Ir2AsPO8 (space group Imm2)
functional: HSE06
maximum atom-resolved spin moment: 0.000 Bohr magnetons

Fr2MoAgCl6 (space group #225)
functional: optB88-vdW
maximum atom-resolved spin moment: 2.509 Bohr magnetons

NbReSSe3 (space group #156)
functional: r2SCAN+D3(BJ)
maximum atom-resolved spin moment: 0.569 Bohr magnetons

Cr2InGaO8 (space group Imm2), on the lattice of Mo2InGaO8
functional: HISS
remark: doubtful: the cell isn't fully relaxed
maximum atom-resolved spin moment: 2.320 Bohr magnetons

NaNdSe2 (space group #166)
functional: PBEsol+U
maximum atom-resolved spin moment: 2.986 Bohr magnetons

BaCoSiO6 (space group P312)
functional: LDA+U
remark: not the ground state
maximum atom-resolved spin moment: 1.690 Bohr magnetons

CrSiTe3 (space group #148), +0.8% uniaxial strain along [1-100]
functional: HISS
maximum atom-resolved spin moment: 3.528 Bohr magnetons
observed: unstrained CrSiTe3 (rhombohedral van der Waals layered, R-3): ordered moment 2.8 μB (single crystal, for Cr, 2 K, isothermal magnetization)

Li3CeBi2 (space group #164), +1.5% biaxial strain in the (10-10) plane, other dimensions held
functional: HISS
maximum atom-resolved spin moment: 1.008 Bohr magnetons
elastic strain energy: 3.336 meV per atom
mean biaxial stress (tension positive): 1.454 GPa

RbCrSe2 (space group #160)
functional: PBEsol
maximum atom-resolved spin moment: 2.977 Bohr magnetons

PbCr2I6 (space group #12)
functional: HSE06
maximum atom-resolved spin moment: 3.825 Bohr magnetons

V2Se2BrCl (space group Pm)
functional: optB88-vdW
maximum atom-resolved spin moment: 1.944 Bohr magnetons

GdSbO4 (space group #13)
functional: optB86b-vdW+U
maximum atom-resolved spin moment: 6.841 Bohr magnetons

Cs2NaMoF6 (space group #225)
functional: revTPSS
maximum atom-resolved spin moment: 2.582 Bohr magnetons

HfFeIrAl (space group #216), on the lattice of HfFeIrIn
functional: revTPSS
maximum atom-resolved spin moment: 0.000 Bohr magnetons

VRu2Si (space group #225)
functional: HSEsol
remark: not the ground state
maximum atom-resolved spin moment: 1.110 Bohr magnetons

Al3VO4Cl4 (space group Fmm2)
functional: rev-vdW-DF2+U
maximum atom-resolved spin moment: 1.904 Bohr magnetons